DFT results

Th3Co3Sn2Pb (Amm2); AM05 (remark: doubtful: it includes the strain energy of another functional's geometry); formation energy -0.5 eV per atom
MgZnSiGeO6 (R3); SevenNet-0 (machine-learned potential); formation energy -2.2 eV per atom
InSbSe3 (R3m); PBE+D3(BJ); formation energy -0.4 eV per atom
La2Zr2O7 (Fd-3m); r2SCAN+rVV10; formation energy -3.9 eV per atom; vs observed: formation enthalpy -4102 kJ/mol (powder, 298 K, high-temperature oxide melt drop solution calorimetry)